## ordered In0.75Ga0.25Se0.75S0.25 (P3m1)
HSE06@PBE results
calculated min. direct gap: 1.111 eV

## intermetallic YIn3 (Pm-3m), P = 10 GPa
PBEsol results
V/N: 21.0 Å3/atom
expt.: YIn3 (Pm-3m) at ambient pressure: volume 24.33 Å³/atom (diffraction)

## Br1 Cl1 Zr1 (P4/nmm)
TPSS results
remark: doubtful: it includes the strain energy of another functional's geometry
heat of formation: -0.88 eV/atom

## WMo2N3 (P-3m1), +2% uniaxial strain along [0001]
r2SCAN results
a-axis length: 2.833 angstrom
lattice parameter c: 17.50 angstrom
mass density: 11.41 g/cm^3
mean distance to the closest neighbouring atom: 2.182 angstrom
distance from tungsten to the closest atom in its first coordination shell: 2.178 angstrom
longest W bond length in the first coordination shell: 2.186 angstrom

## Bi1 Ca4 O1 Sb1 (I4mm)
r2SCAN results
V/N: 26.1 Å3/atom

## intermetallic ZrTa (R-3m)
r2SCAN+rVV10 results
electronic DOS in a window of about ±0.2 eV centered on the Fermi energy: 1.272 states/eV per atom
average Fermi velocity: 5.305 10⁵ m/s

## C4 Ge4 Pb1 Si7 (P3m1)
rev-vdW-DF2 results
mass density: 4.868 g/cm^3
mean distance to the closest neighbouring atom: 2.191 angstrom
a-axis length: 3.073 angstrom
lattice parameter c: 30.96 angstrom
mean distance between the lead site and the 10 closest atoms: 3.147 angstrom

## Ta2SiGe (Pmmm), at 6 GPa
rSCAN results
calculated VBM–CBM gap: 0.00 eV